Crystal & Space group & Case & Method & Remark & Result & measured \\
\hline
B20 NiSi & P2$_{1}$3 & - & PET-OMAD-S (machine-learned potential) & - & compression modulus 182 GPa & bulk modulus = 161 GPa (powder, diamond anvil cell XRD at room temperature) \\
BaMg2SeS2 & Immm & -3% uniaxial strain along [001] & HSE06 & - & calculated minimum direct band gap 2.886 eV & - \\
intermetallic Ti$_{3}$Co$_{2}$IrAl$_{6}$ & Cmmm & - & PBEsol & doubtful: it relaxed to a cell whose proportions differ from the given one's by over 8% & DOS within ~0.4 eV of E$_{F}$ 0.706 states/eV per atom; isotropic shear modulus μ (Hill approximation) 87.82 GPa; modulus of elasticity (Hill average) 220.6 GPa; maximum phonon frequency at Γ (simulation cell) 379.3 cm^-1; alloy formation enthalpy from the P4/mmm parent compounds TiCoAl$_{2}$ and TiIrAl$_{2}$ 2.763 meV/atom; Poisson's ratio (Voigt–Reuss–Hill average) 0.256 & - \\
NbMo$_{2}$Si$_{6}$ (niobium molybdenum silicide) & C222 & +2% isotropic strain within the (001) plane & r²SCAN+rVV10 & - & atomic volume 14 Å³ per atom & - \\
intermetallic CuAl & P6/mmm & - & SOGGA & - & ΔH$_{f}$ -0.1 eV atom⁻¹ & CuAl (C2/m): formation enthalpy = -9.8 kcal/mol (298 K) \\
Cs2KRbTe2 & P-4m2 & - & vdW-DF2 & - & atomic volume 56 Å³ per atom & - \\
Hf2CuC & P63/mmc & - & MS-B86bl & - & atomic volume 15 Å³ per atom & - \\
intermetallic TaRu$_{3}$Co$_{2}$ & P-6m2 & - & r2SCAN & - & atomic volume 14 Å³ per atom & - \\
YScO4 & Cm & +2% biaxial strain in the (010) plane, other dimensions held & r2SCAN & - & calculated minimum direct band gap 3.979 eV & - \\
TlNO$_{3}$ & R3m & with the lattice vectors of KNO$_{3}$ & LDA & - & calculated minimum direct band gap 2.906 eV & - \\
TlSrO$_{6}$I & P312 & - & SevenNet-0+D3(BJ) (machine-learned potential) & - & atomic volume 15 Å³ per atom & - \\
GaAl$_{3}$P$_{2}$As$_{2}$ & Amm2 & -1.6% [100] uniaxial strain & PET-OMAD-S (machine-learned potential) & - & E$_{strain}$ 1.888 meV/atom; axial stress under uniaxial loading (tensile positive) -1.764 GPa & - \\
TaRhIr2 & P4/mmm & - & MS-PBEl & doubtful: it includes the strain energy of another functional's geometry & ΔH$_{f}$ -0.7 eV atom⁻¹ & - \\
Hf3N4 & C2/m & -1.5% biaxial strain in the (001) plane & HSE12s & - & calculated minimum direct band gap 1.936 eV & unstrained Hf3N4 (I-43d): band gap = 2.05 eV (soft X-ray absorption and emission spectroscopy) \\
BiSbSTeSe & Cm & - & r²SCAN+rVV10 & - & alloy formation enthalpy from the C2/m parent compounds BiSbSTe$_{2}$ and BiSbSSe$_{2}$ 7.890 meV/atom & - \\
Sn$_{5}$Ge$_{2}$Pb$_{3}$ & Imm2 & - & PBEsol & without LO-TO splitting & highest Γ-point phonon frequency 207 cm^-1 & - \\
AlGaBAs$_{3}$ & Imm2 & - & PBEsol & - & atomic volume 19 Å³ per atom & - \\
BaMgSnSe$_{4}$ (barium magnesium tin selenide) & P4/nbm & - & PET-OMAD-S+D3(BJ) (machine-learned potential) & - & ΔH$_{f}$ -1.1 eV atom⁻¹ & - \\
B5P2AsSb2 & C2 & - & r2SCAN & - & a-axis lattice constant 10.86 Å; length of lattice vector b 4.866 Å; c 7.677 Å; ρ 5.022 g/cc; mean nearest-neighbour distance 2.036 Å; conventional unit cell angle β 134.9 ° & - \\
LaAu$_{2}$Zn$_{2}$B (lanthanum gold zinc boride) & P4/mmm & - & r2SCAN & doubtful & ρλ along the c-axis 34.23 10⁻¹⁶ Ω m² & - \\
β-GaS & - & - & HSE06+D3(BJ) & - & calculated minimum direct band gap 2.767 eV & smallest direct gap = 3.05 eV (hexagonal) \\
HgZn$_{3}$S$_{2}$Se$_{2}$ & R3m & - & Stillinger-Weber (force field) & without LO-TO splitting & highest Γ-point phonon frequency 432 cm^-1 & - \\
intermetallic Co$_{2}$PtAl$_{3}$ & P4/mmm & - & TPSS & doubtful: it includes the strain energy of another functional's geometry & ΔH$_{f}$ -0.7 eV atom⁻¹ & - \\
CdLi$_{2}$GeSe$_{2}$S$_{2}$ & P1 & - & PBEsol & - & compression modulus 37 GPa & - \\
NbTiN (niobium titanium nitride) & P31m & - & MACE-MPA-0 (machine-learned potential) & - & elastic constant C$_{44}$ 86.10 GPa; Poisson's ratio (Voigt–Reuss–Hill average) 0.319; longitudinal sound velocity v$_{l}$ (polycrystalline) 7.473 km/s; polycrystalline transverse sound velocity 3.852 km/s; elastic Debye temperature θ$_{D}$ 545.3 K & - \\
LiInS$_{2}$ (lithium indium sulfide) & R3m & - & r2SCAN & - & direction-averaged hole mass m$_{h}$ (harmonic mean) 0.844 m_0 & - \\
Pt$_{2}$Mo$_{2}$Se$_{7}$Te & P3m1 & - & r²SCAN+rVV10 & doubtful: a missing or small moment may come from starting with too little spin, or none & atomic volume 22 Å³ per atom & - \\
intermetallic Pd$_{2}$Ni$_{3}$In$_{3}$ & P-62m & - & AM05 & doubtful: it includes the strain energy of another functional's geometry & ΔH$_{f}$ -0.1 eV atom⁻¹ & - \\
intermetallic YLaNi$_{4}$Ga$_{2}$ & P-6m2 & - & PBEsol+DMFT & - & largest local d moment surviving at long times in the paramagnet 0.059 μ_B; highest instantaneous on-site magnetic moment of the d electrons 0.996 μ_B; quasiparticle mass enhancement 1/Z 1.192 & - \\
AlGa$_{4}$P$_{2}$Sb$_{3}$ & R3m & - & r2SCAN & - & ΔH$_{f}$ -0.3 eV atom⁻¹ & - \\
NbTaSi2C4 & P3m1 & -1.6% uniaxial strain along [11-20] & BEEF-vdW & - & atomic volume 12 Å³ per atom & - \\
intermetallic BaCuSn$_{3}$ & I4mm & - & r²SCAN+SOC & - & atomic volume 27 Å³ per atom & - \\